LDA run on In3Al3AsSb5 [Pmm2], +2% biaxial strain in the (001) plane, other dimensions held (remark: doubtful: the gap is so narrow that the bands may be crossed or inverted) finished: theoretical direct band gap = 0.051 eV
LDA run on CuSn2 [Cmmm] finished: D(E) averaged from about 0.2 eV below to about 0.2 eV above E_F = 0.420 states/eV per atom
AM05 run on ScCd2 [P6/mmm], at 3 GPa finished: theoretical band gap E_g = 0.00 eV
r2SCAN+rVV10 run on h-boron nitride, -0.5% biaxial strain in the (0001) plane finished: cell volume per atom = 8.8 A^3/atom [expt.: unstrained BN (P63/mmc): volume 9.04 Å³/atom (diffraction)]
PET-OMAD-S (machine-learned potential) run on CuAu-I GaAlAs2 finished: bulk modulus B_0 = 65 GPa
r²SCAN run on CdSnSi2O6 [C2/c], +1.2% biaxial strain in the (001) plane finished: theoretical direct band gap = 3.407 eV
HSE06@PBE run on SnO2 [P6222] finished: theoretical direct band gap = 3.805 eV [expt.: SnO2 (P42/mnm): band gap 3.6 eV (bulk)]
r2SCAN+D3(BJ) run on ZrS3 [P21/m], +2% biaxial strain in the (001) plane, other dimensions held finished: wavenumber of the lowest-lying optical phonon at the Brillouin zone centre (negative if imaginary) = 79.84 cm^-1
GGA-PBEsol run on tetragonal zirconium oxysulfide, +3% uniaxial strain along [110] finished: direction-averaged hole mass m_h (harmonic mean) = 0.488 m₀, strain energy = 8.975 meV atom⁻¹, uniaxial tensile stress (negative in compression) = 7.068 GPa
GGA-PBEsol run on cobalt tantalate [P42/mnm], no spin finished: cell volume per atom = 10.8 A^3/atom [expt.: CoTa2O6 (P42/mnm): volume 11.43 Å³/atom (diffraction)]
GGA-PBEsol run on BaCu2S3 [Cmcm] finished: formation energy = -0.82 eV per atom
GGA-PBEsol run on LaCoMnSi2 [I-4m2] finished: theoretical band gap E_g = 0.00 eV